First-principles data

ZnSe
functional: r2SCAN
clamped-ion permittivity ε$_{∞}$ computed with the r2SCAN functional: 6.40
experiment: electronic permittivity = 5.7

Y4InAlSi4 (P4/m), (120) surface
functional: r2SCAN
vacuum work function: 4.0 eV

hexagonal Ta$_{4}$GeC$_{3}$ (P6$_{3}$/mmc, #194)
functional: r2SCAN+rVV10
magnetic moment: 0.0 μB per atom

GaVO4 (Cmcm), temperature: 300
functional: HSE06
lattice thermal conductivity along the c axis at room temperature (BTE, HSE06): 8.82 W/m·K

cubic Cu$_{7}$SnS$_{8}$ (F$\bar{4}$3m, #216), (331) surface plane
functional: r2SCAN
remark: perhaps lowered by a distortion
γ$_{surf}$: 0.4 J m-2

Cs2MgSnTe4 (I-42m), (110) surface
functional: r2SCAN+rVV10
E$_{vac}$ − E$_{VBM}$: 3.3 eV

Au3InO6 (R-3m), temperature: 900, bands: hse06, carriers: electrons, doping: 19
functional: phonons at Γ and the response to a field (r2SCAN)
low-frequency dielectric constant used as input to AMSET: 7.5
effective PO phonon energy ħω_PO: 33 meV

K1 O6 Sb1 Ti2 (Pma2)
functional: r2SCAN, at 0 K, by one route
spontaneous polarization P$_{s}$: 129.2 μC cm⁻²

orthorhombic Y$_{2}$VO$_{5}$ (Pnma, #62), temperature: 300
functional: r2SCAN
remark: without scattering by spins
κ$_{L}$ along the highest-κ direction at room temperature (r2SCAN, BTE): 11.06 W/m·K
Tr(κ$_{L}$)/3 of the isotopically pure material at room temperature (BTE, r2SCAN functional): 8.03 W/m·K
BTE-calculated LTC along the a axis at room temperature using r2SCAN: 6.09 W/m·K
κ$_{L}$ along b at room temperature (r2SCAN, phonon BTE): 11.06 W/m·K
r2SCAN BTE lattice thermal conductivity along c at room temperature: 6.89 W/m·K

K2CuVSe2S2 (Fdd2)
functional: r2SCAN
bulk modulus B$_{0}$: 22 GPa

orthorhombic CaIrO$_{3}$ (Cmcm, #63)
functional: r2SCAN
ΔE$_{f}$: -1.9 eV atom⁻¹

GdAuTi2O6 (Pmc21)
functional: HSE06
calculated smallest direct band-gap energy E$_{g}$,dir: 3.10 eV
calculated band-gap energy (incl. SOC): 2.80 eV

triclinic KAlSn$_{5}$ (P1, #1)
functional: r2SCAN+rVV10
modulus of elasticity in shear: 22 GPa
modulus of elasticity in tension: 56 GPa

NiAs-type PtSn
functional: r2SCAN+rVV10
ΔE$_{f}$: -0.6 eV atom⁻¹
experiment: formation enthalpy = -117 kJ/mol, or -0.607 eV/atom (NiAs type, 298 K)

monoclinic NiPtO$_{3}$ (P2$_{1}$/c, #14)
functional: r2SCAN
crystal density: 9.96 g/cm3
ΔE vs. competing phases: 40 meV/atom
cohesive energy of the solid: 4.59 eV atom⁻¹

orthorhombic La$_{2}$BiO$_{2}$ (Ibam, #72), (213) surface plane
functional: r2SCAN
γ$_{surf}$: 0.7 J m-2

MgCdSn2P4 (I-4)
functional: r2SCAN
modulus of elasticity in shear: 30 GPa
modulus of elasticity in tension: 79 GPa

tetragonal V$_{2}$O$_{5}$ (P4/n, #85)
functional: r2SCAN+rVV10
modulus of elasticity in shear: 38 GPa
modulus of elasticity in tension: 86 GPa

tetragonal HfTiNb$_{3}$Tc (P4mm, #99)
functional: PBEsol
mean atomic volume: 17 A^3/atom

monoclinic NaPO$_{3}$ (P2$_{1}$/c, #14)
functional: r2SCAN
crystal density: 2.53 g/cm3
ΔE vs. competing phases: 21 meV/atom
cohesive energy of the solid: 4.98 eV atom⁻¹
experiment: NaPO3 (Pnma): density = 2.49 g/cm³

trigonal Ni$_{4}$B$_{9}$N$_{9}$Br$_{8}$ (P3m1, #156), (11$\bar{2}$0) surface plane
functional: r2SCAN+rVV10
γ$_{surf}$: 1.7 J m-2

TlNdO3 (R-3), (0001) surface
functional: r2SCAN+rVV10
γ$_{surf}$: 1.0 J m-2

cubic Mg$_{4}$Pd$_{5}$Sn$_{4}$ (P$\bar{4}$3m, #215)
functional: PBEsol
ΔE$_{f}$: -0.6 eV atom⁻¹

pyrite-type CdS2 (Pa-3), temperature: 300
functional: derived from AMSET without the carriers' screening of phonons (r2SCAN's bands fitted to HSE06's, with spin-orbit coupling), and from the phonons' Boltzmann equation (r2SCAN+rVV10)
dimensionless figure of merit at 900 K, optimised over electron concentration, with the phonon thermal conductivity scaled from 300 K: 0.92

cubic LiHf$_{2}$S$_{4}$ (Fd$\bar{3}$m, #227)
functional: G0W0@r2SCAN
quasiparticle band narrowing at the Fermi energy (G₀W₀ on top of r²SCAN): 2 %
occupied quasiparticle bandwidth from one-shot GW on r2SCAN: 0.82 eV
G0W0 quasiparticle weight at the Fermi level (r2SCAN starting point): 0.64

orthorhombic ZrO$_{2}$ (Pbca, #61)
functional: r2SCAN
mean atomic volume: 13 A^3/atom
experiment: ZrO2 (P21/c): volume = 11.88 Å³/atom (diffraction)

orthorhombic InF$_{3}$ (Cmcm, #63)
functional: r2SCAN
modulus of elasticity in shear: 23 GPa
modulus of elasticity in tension: 52 GPa

trigonal Mg$_{2}$Ti$_{3}$O$_{8}$ (P31c, #159)
functional: r2SCANh
mean atomic volume: 11 A^3/atom

rhombohedral RbPbF$_{3}$ (R3c, #161)
functional: HSE06
calculated band gap: 5.2 eV

monoclinic LiSr$_{2}$InB$_{4}$O$_{10}$ (P2$_{1}$/c, #14)
functional: r2SCAN
crystal density: 4.07 g/cm3
ΔE vs. competing phases: 5 meV/atom
cohesive energy of the solid: 6.10 eV atom⁻¹

rhombohedral Nd$_{3}$Dy$_{3}$Pb$_{2}$C$_{2}$ (R$\bar{3}$m, #166), (01$\bar{1}$2) surface plane
functional: r2SCAN
γ$_{surf}$: 0.9 J m-2

MgRhIn (I4mm), (105) surface
functional: r2SCAN
γ$_{surf}$: 1.0 J m-2